Simulation summary

A neutral Hg antisite on the Sb site (Hg_Sb) in HgKSb [No. 194] (supercell size: 24 atoms) was studied in DFT (PBEsol) (remark: doubtful), where its net magnetic moment of the simulation cell (spin only) equals 0.334 μ_B and its largest local spin magnetic moment μ_spin equals 0.022 μ_B. Within vdW-DF-cx, the (11-20) face of CdS [No. 194] (15.3-Å-thick slab) (remark: doubtful: it includes the strain energy of another functional's geometry) is found to have a surface energy of 0.65 J/m2. The (010) face of Al2AsSb [No. 8] (7.9-Å-thick slab) was studied in DFT (PBEsol), where its surface energy equals 0.67 J/m2. SnHfS4 [No. 74] was studied in MACE-MPA-0 (machine-learned potential), where its volume per atom equals 23.9 Å3/atom. NiPdSi2 [No. 31] was studied in DFT (PBE), where its incompressibility equals 157 GPa. Within hybrid DFT (HSE06), a 2D sheet of WSSe [No. 160] (layer count 2) (remark: doubtful) is found to have a valence band maximum below the vacuum level of 6.06 eV. A neutral N-on-C antisite in HfZr3CN3 [Pmmm] (32-atom cell) was studied in DFT (PBE), where its mean density of states in a window of roughly ±0.4 eV centred on E_F equals 0.306 states/eV per atom. The (100) face of TiWO4 [No. 65] (13.4-Å-thick slab) was studied in DFT (PBE), where its mean density of states in a window of roughly ±0.2 eV centred on E_F equals 0.543 states/eV per atom. ZrTiO4 [P2/c] was studied in DFT (PBEsol) (remark: doubtful: it includes the strain energy of another functional's geometry), where its E_form equals -3.28 eV atom⁻¹. As measured, ZrTiO4 (alloy, Pbcn) has a formation enthalpy of -2024 kJ/mol (298 K, oxide-melt solution calorimetry). A Cl substitutional on S (Cl_S) (site 1 of 2) in Al2SeS [No. 160] (1-in-8 replacement) was studied in MACE-MPA-0+D3(BJ) (machine-learned potential), where its energy of substitution equals 0.30 eV. Within vdW-DF-cx, a neutral Se vacancy (next to 3 Sn) in SnPtS2Se2 [P3m1] (24-atom cell, from the pure elements) (remark: doubtful: it includes the strain energy of another functional's geometry) is found to have a formation energy of 1.22 eV. Sn2MgO3 [No. 12] was studied in PBE+D3(BJ), where its length of lattice vector a equals 16.32 angstrom, its b equals 5.441 angstrom, its unit cell dimension c equals 4.666 angstrom, its density ρ equals 4.968 g cm⁻³, its mean nearest-neighbour distance equals 2.063 angstrom and its lattice parameter β (conventional cell) equals 91.77 deg. Within DFT (PBEsol), α-MoB2 is found to have a length of lattice vector a of 3.018 angstrom, a unit cell dimension c of 3.281 angstrom, a density ρ of 7.544 g cm⁻³, a mean nearest-neighbour distance of 1.959 angstrom and a mean interatomic distance between molybdenum and its 12 nearest neighbouring atoms of 2.393 angstrom. When MoB2 (P6/mmm) is measured, a = 3.05, c = 3.113 Å (AlB2 type, high-temperature form) and the density is 7.8 g/cm³ (hexagonal). Within PET-MAD-S 1.6+D3(BJ) (machine-learned potential), the (10-10) face of Al2GaInO6 [No. 164] (5.5-Å-thick slab) is found to have a surface energy of 1.29 J/m2. Within optB88-vdW, a 2D sheet of 3R-Nb2CS2 (layer count 2) is found to have a vacuum work function of 5.76 eV. Within DFT-LDA, the (001) face of rutile IrO2 (8.0-Å-thick slab) is found to have a surface energy of 3.41 J/m2. The (100) surface of tetragonal WO3 [P4/ncc] (13.1 Å film) was studied in vdW-DF-cx, where its valence band maximum below the vacuum level equals 8.32 eV. Within HSE06@PBE, the (10-10) face of 4H-ZnSe (6.9-Å-thick slab) is found to have a calculated band gap E_g of 2.60 eV. When bulk ZnSe (F-43m) is measured, the band gap is 2.7 eV (bulk). A neutral N monovacancy (V_N) (site 2 of 2) in β-Ge3N4 (supercell size: 28 atoms) was studied in PBE+D3 (remark: doubtful), where its net magnetic moment of the simulation cell (spin only) equals 0.265 μ_B and its largest local spin magnetic moment μ_spin equals 0.044 μ_B. Sn3Ge3Se2STe3 [Cm] was studied in DFT-LDA (remark: doubtful: the gap is so narrow that the bands may be inverted), where its CBM effective mass equals 0.13 m₀. Within MACE-MPA-0 (machine-learned potential), SnHfSi2O8 [No. 8] is found to have an E_form of -2.65 eV atom⁻¹. Within DFT (PBEsol), AlInAs2 [No. 156] is found to have an E_form of -0.29 eV atom⁻¹. NaKSb2O6 [No. 146] was studied in DFT (PBEsol), where its volume per atom equals 14.6 Å3/atom. Within DFT (PBE), the (110) face of herzenbergite (SnS) (9.5-Å-thick slab) is found to have a valence band maximum below the vacuum level of 5.16 eV. Experiment gives SnS (Pnma) an ionisation energy of 4.71 eV (single crystal, 300 K, XPS).